DFT results

Compound & Symmetry & Functional & Average volume per atom [A^3/atom] & lab value \\
\hline
FeMn2CaSr3O10 & #107 & r2SCAN & 12 & - \\
Bi2Sr3O & #55 & r2SCAN & 31 & - \\
SrGa2O7B2 & #167 & r2SCAN & 15 & SrGa2O7B2 (Cmcm): volume = 11.67 Å³/atom (diffraction) \\
CuCdAlS3 & Cm & r2SCAN+rVV10 & 20 & - \\
Sn2Ir2Ac & #129 & r2SCAN & 23 & - \\
BiGaLaSb & #20 & r2SCAN & 29 & - \\
orthorhombic Cu2GeSe3 & - & r2SCAN & 22 & Cu2GeSe3 (Cc): volume = 21.48 Å³/atom (293 K, diffraction) \\
hexagonal HfB2 & - & r2SCAN & 10 & volume = 9.90 Å³/atom (diffraction) \\
Bi4As2Se3 & #164 & r2SCAN & 29 & - \\
CrIn3O6 & #206 & r2SCAN & 12 & - \\
Sn4TiO10 & #113 & HSE06 & 12 & - \\
IrSi & P213 & r2SCAN & 13 & IrSi (Pnma): volume = 13.99 Å³/atom (diffraction) \\
CeCaLi2F8 & #82 & r2SCAN+rVV10 & 12 & - \\
Sn3Ti2O10 & #35 & r2SCAN & 11 & - \\
Bi4Hf5 & #193 & r2SCAN & 23 & - \\
PtLaBr & #164 & r2SCAN & 31 & - \\